Calculated properties

VWZn [P3m1] by PBEsol => density of states within about 0.2 eV of the Fermi level 0.771 states/eV per atom, mean Fermi velocity 2.959 10⁵ m/s
Mn2CoSi3 [Cmmm], +3% uniaxial strain along [100] by PBEsol => net magnetic moment 0.0 μB per atom
RbLiGeF6 [P312] by PET-MAD-S 1.6 (machine-learned potential) => volume 15 Å³ per atom
B8 MgTe, under uniaxial strain of -1% in the [11-20] direction by LC-ωPBE => calculated smallest direct gap 7.415 eV [experiment: unstrained MgTe (F-43m): band gap 3.6 eV]